First-principles data

Calculations on AuY2GdO4 (space group P4/mmm) with DFT-PBE yield a maximum atomic magnetic moment μ_max of 6.83 Bohr magnetons, a net magnetization of 0.58 T, a modulus of the electron spin polarization P(EF) of 44 % and a FM stabilisation energy against the most favourable competing order of 0.0 meV per magnetic atom.
With r2SCAN+U+rVV10, we obtain for FeBaBO4 (space group P6_3) a maximum atomic magnetic moment μ_max of 3.74 Bohr magnetons, a net magnetization of 0.00 T and a FM stabilisation energy against the most favourable competing order of -13 meV per magnetic atom.
Calculations on SrMgC2O6 (space group R-3c) with DFT-r2SCAN yield a r2SCAN high-frequency relative permittivity of 2.62.
With DFT-HSE06, we obtain for Au3CuTl2Se3 (space group P2/c) a calculated bandgap of 1.50 eV.
Calculations on NiCo2VS4 (space group P-42m) with DFT-r2SCAN (remark: the magnetic order is undecided) yield a maximum atomic magnetic moment μ_max of 1.95 Bohr magnetons, a net magnetization of 0.40 T, a modulus of the electron spin polarization P(EF) of 95 % and a FM stabilisation energy against the most favourable competing order of 3 meV per magnetic atom.
With DFT-r2SCAN, we obtain for URb2F6 (space group Cmcm) a ρ_calc of 5.46 g/cm^3, a decomposition energy ΔEd (compound minus competing phases) of 9 meV/atom and an atomisation energy per atom of 5.00 eV atom⁻¹.
With DFT-HSE06, we obtain for NbON (space group P2_1/c) a calculated lowest direct bandgap of 1.83 eV and a ρ_calc of 5.28 g/cm^3.
Calculations on Ta7Ni16Be6 (space group Fm-3m) with DFT-r2SCAN yield a ρ_calc of 11.20 g/cm^3, a decomposition energy ΔEd (compound minus competing phases) of 46 meV/atom, an atomisation energy per atom of 5.61 eV atom⁻¹ and a DOS at EF of 0.73 per eV per atom.
Calculations on CoAg3F6 (space group P2_1/c) with r2SCAN+U yield a net spin moment of 0.00 μB/atom.
With r2SCAN+U, we obtain for CrFe3O6 (space group C2) a ρ_calc of 4.87 g/cm^3 and a decomposition energy ΔEd (compound minus competing phases) of 50 meV/atom.
Calculations on ZrCuCsTe3 (space group P2/m) with DFT-HSE06 yield a calculated bandgap of 0.00 eV.
Calculations on Cr2CdSe3S (space group Imm2) with DFT-r2SCAN yield a m_net per magnetic atom (spins free to rotate) of 3.00 Bohr magnetons.
With DFT-PBE, we obtain for EuIBr (space group Pnma) an E_f of -1.82 eV atom⁻¹.
With HSE06 with spin-orbit coupling, we obtain for imiterite HgAg2S2 a difference between the direct and fundamental band gaps (HSE06+SOC) of 0.00 eV and a decrease in the HSE06 bandgap on including SOC of 0.01 eV.
Calculations on ZnCaOS (space group P6_3mc) with DFT-r2SCAN yield a calculated bandgap of 3.39 eV. Experiment gives ZnCaOS (P63mc) a band gap of 3.7 eV (hexagonal).
Calculations on RuNi2Li3O6 (space group C2) with r2SCAN+U yield a calculated bandgap of 1.12 eV.
With DFT-HSE06, we obtain for LuRbF4 (space group P4/mmm) a calculated lowest direct bandgap of 8.25 eV, a ρ_calc of 5.85 g/cm^3 and a decomposition energy ΔEd (compound minus competing phases) of 48 meV/atom.
Calculations on Mg3CaBa2P4 (space group P4_2/mcm) with r2SCAN+rVV10 yield an E_f of -1.10 eV atom⁻¹.
With DFT-HSE06, we obtain for NaBO2 (space group R-3c) a net spin moment of 0.00 μB/atom.
Calculations on Zr2Ti3CuSb3 (space group P63/mcm) with r2SCAN+rVV10 yield a mean atomic volume of 18.8 A^3/atom.
Calculations on AlGaTlF7 (space group C2/m) with r2SCAN+rVV10 yield an incompressibility of 48 GPa.
With DFT-PBE, we obtain for Sn2Pt2La (space group P4/nmm) a calculated bandgap of 0.00 eV.
Calculations on FeLi2O3 (space group Cc) with r2SCAN+U yield a mean atomic volume of 8.7 A^3/atom.
With r2SCAN+rVV10, we obtain for NbCsCl3 (space group P-6m2) a calculated lowest direct bandgap of 1.57 eV.
With DFT-HSE06, we obtain for MnCr4VS8 (space group P2/m) a ρ_calc of 3.87 g/cm^3.
Calculations on CrAlO3 (space group R-3) with r2SCAN+U yield a mean atomic volume of 9.1 A^3/atom.
With DFT-r2SCAN, we obtain for MoVC2 (space group P6_3/mmc) a ρ_calc of 7.16 g/cm^3, an atomisation energy per atom of 6.60 eV atom⁻¹ and a DOS at EF of 0.25 per eV per atom.
Calculations on ZnGa2S4 (space group P-42m) with DFT-r2SCAN yield an E_f of -0.88 eV atom⁻¹.
With DFT-r2SCAN, we obtain for Al3La2Li (space group P6_3/mmc) a net spin moment of 0.00 μB/atom.
Calculations on SnInAgSe4 (space group Imma) with DFT-HSE06 yield a calculated bandgap of 0.63 eV. Measurements on SnInAgSe4 (tetragonal) find a band gap of 0.94 eV.
Calculations on Mg4Sb2O9 (space group P-3c1) with the RPA on formation and cohesion (on PBEsol's orbitals) yield an energy of formation from the elements within the RPA of -2.38 eV atom⁻¹ and an E_coh (RPA) of 4.54 eV atom⁻¹.
Calculations on Al2Zn2La (space group I4/mmm) with DFT-r2SCAN yield a mean atomic volume of 19.8 A^3/atom. As measured, Al2Zn2La (I4/mmm) has a volume of 20.29 Å³/atom (diffraction).